{"compound": "SrNi5P2 (010) surface", "space_group": "Immm", "system": "12.9 Å thin film", "method": "DFT-r2SCAN", "average DOS within approximately ±0.2 eV of the Fermi level [states/eV per atom]": 0.661}
{"compound": "GaAl2N3", "space_group": "I-4m2", "system": "neutral Ga-on-N antisite (next to 2 Al and 2 Ga), 54-atom cell", "method": "DFT-HSE06", "calculated largest energy gap near the Fermi level [eV]": 1.661, "calculated energy separation between the highest filled and lowest empty states [eV]": 0.000, "total magnetic moment per cell [μ_B]": 2, "maximum spin magnetic moment on a single atom [μ_B]": 0.347, "observed": "GaAl2N3 (alloy, P63mc): band gap = 4.87 eV (film, optical transmittance and reflectance)"}
{"compound": "δ-AuSn", "space_group": "P63/mmc", "system": "Ta substituting for Sn, 1 in 16", "method": "DFT-r2SCAN", "remark": "doubtful", "ΔE_sub [eV]": 2.32}
{"compound": "ordered Mg0.25Cd0.25Zn0.5Te", "space_group": "Pm", "method": "r2SCAN+D4", "calculated largest energy gap near the Fermi level [eV]": 1.591, "calculated energy separation between the highest filled and lowest empty states [eV]": 1.591}
{"compound": "CrMoCN (11-20) surface", "space_group": "P3m1", "system": "4.2 Å thin film", "method": "DFT-PBEsol", "average distance from each atom to its closest neighbor [Å]": 1.948, "distance between the top and bottom atomic planes of the slab [Å]": 2.681, "closest atom–atom distance [Å]": 1.874}
{"compound": "Sc4CoNi3 (110) surface", "space_group": "P4/mmm", "system": "6.6 Å thin film", "method": "DFT-HSE06", "net magnetization [Bohr magnetons per atom]": 0.07}
{"compound": "CuIn3 (110) surface", "space_group": "P21/m", "system": "7.1 Å thin film", "method": "optPBE-vdW", "remark": "doubtful: it includes the strain energy of another functional's geometry", "E_surf [J/m^2]": 0.55}
{"compound": "CsSn2Br5", "space_group": "Fmmm", "system": "V_Sn (q = 0) defect, 32 atoms per supercell, pure elements as reference", "method": "DFT-r2SCAN", "formation energy E_f [eV]": 1.98}
{"compound": "MnFeS3", "space_group": "P21/m", "method": "DFT-PBEsol", "bulk elastic modulus [GPa]": 68}
{"compound": "ZrTa4Nb3N8", "space_group": "P3m1", "method": "DFT (LDA)", "remark": "doubtful", "average DOS within approximately ±0.4 eV of the Fermi level [states/eV per atom]": 0.242}
{"compound": "Pb3Ti2SnO9", "space_group": "Pmm2", "system": "V_O (q = 0) defect (site 3 of 6), 30 atoms per supercell, pure elements as reference", "method": "DFT-r2SCAN", "formation energy E_f [eV]": 5.40}
{"compound": "uranous-uranic oxide", "space_group": "P-31m", "method": "DFT-r2SCAN", "net magnetization [Bohr magnetons per atom]": 0.18}
{"compound": "PbCd3Se2Te2 (010) surface", "space_group": "Amm2", "system": "10.1 Å thin film", "method": "MS-PBEl", "remark": "doubtful: it includes the strain energy of another functional's geometry", "E_surf [J/m^2]": 0.09}
{"compound": "Ti2TaRu6Al3", "space_group": "P-3m1", "system": "(10-10) surface, 7.4 Å film", "method": "r2SCAN+SOC", "electron work function [eV]": 4.12}
{"compound": "Cu8Se (100) surface", "space_group": "I4/mmm", "system": "11.7 Å thin film", "method": "optPBE-vdW", "remark": "doubtful", "average DOS within approximately ±0.2 eV of the Fermi level [states/eV per atom]": 0.273}
{"compound": "RbMgAgTe2", "space_group": "I-4m2", "method": "SOGGA", "calculated energy band gap [eV]": 1.48}
{"compound": "Cr8Co", "space_group": "I4/mmm", "method": "MEAM (force field)", "V/N [Å3/atom]": 11.7}
{"compound": "VSn3S3Se5", "space_group": "Pm", "system": "sheet, 1 layer", "method": "HSE06+D3(BJ)", "remark": "doubtful: the cells may be in different spin or electronic states, so their differences needn't come from the stated change", "maximum spin magnetic moment on a single atom [μ_B]": 1.188}
{"compound": "zirconium monosulfide", "space_group": "P4/nmm", "system": "W_Zr defect, 5% W-doped", "method": "DFT (LDA)", "average DOS within approximately ±0.4 eV of the Fermi level [states/eV per atom]": 0.540}
{"compound": "FeSi-type PdGa (001) surface", "system": "14.6 Å thin film", "method": "DFT-r2SCAN", "E_surf [J/m^2]": 1.17}
{"compound": "Cu3AgHg2Sn2S4Se4", "space_group": "P1", "method": "DFT (LDA)", "remark": "doubtful: it includes the strain energy of another functional's geometry", "formation energy [eV atom⁻¹]": -0.29}
{"compound": "LaPdP (11-20) surface", "space_group": "P63/mmc", "system": "4.2 Å thin film", "method": "PET-MAD-S 1.6 (machine-learned potential)", "E_surf [J/m^2]": 1.24}
{"compound": "Sn2S3Se", "space_group": "P3m1", "system": "Bi substituting for Se (site 2 of 2), 16.7% Bi", "method": "r2SCAN+rVV10", "remark": "doubtful: a missing or small moment may come from starting with too little spin, or none", "calculated energy separation between the highest filled and lowest empty states [eV]": 0.000}
{"compound": "Mg4LaGa3", "space_group": "P4/mmm", "system": "neutral Ga-on-Mg antisite, 32-atom cell", "method": "DFT-PBEsol", "average DOS within approximately ±0.4 eV of the Fermi level [states/eV per atom]": 0.340}
{"compound": "V3CoNi2 (101) surface", "space_group": "P4/mmm", "system": "9.8 Å thin film", "method": "HISS", "calculated energy band gap [eV]": 0.00}
{"compound": "Sr3CoPtO6", "space_group": "R-3c", "system": "Fe_Co defect, 1 out of 4", "method": "DFT-r2SCAN", "remark": "doubtful: the run may have ended in a false, metastable or unconverged electronic or spin state", "maximum spin magnetic moment on a single atom [μ_B]": 3.897}
{"compound": "TaIr", "space_group": "Pmma", "system": "W_Ir defect (site 1 of 2), 16.7% W-doped", "method": "DFT-r2SCAN", "average DOS within approximately ±0.4 eV of the Fermi level [states/eV per atom]": 0.681}
{"compound": "V8Mo3 (110) surface", "space_group": "C2/m", "system": "7.9 Å thin film", "method": "DFT-PBEsol", "E_surf [J/m^2]": 3.11}
{"compound": "CaBiO2I (100) surface", "space_group": "I4mm", "system": "9.9 Å thin film", "method": "DFT-HSE06", "E_surf [J/m^2]": 0.70}
{"compound": "Cr4CP3", "space_group": "C2", "method": "MACE-MPA-0 (machine-learned potential)", "formation energy [eV atom⁻¹]": -0.08}
{"compound": "dibismuth tetroxide", "space_group": "Pnna", "system": "Ge_Bi defect (site 1 of 2), 1 out of 16", "method": "DFT-r2SCAN", "length of lattice vector a [Å]": 5.683, "b [Å]": 12.26, "length of lattice vector c [Å]": 5.134, "⟨d_NN⟩ (dopant site, 6-fold coordination) [Å]": 2.204, "change in cell volume per atom [%]": -0.189}
{"compound": "In3TiGa5Sb9", "space_group": "Cc", "system": "dopants far apart", "method": "r2SCAN+D3(BJ)", "remark": "doubtful: it includes the strain energy of another functional's geometry", "E_int of the pair (< 0 for attraction) [eV]": 0.012}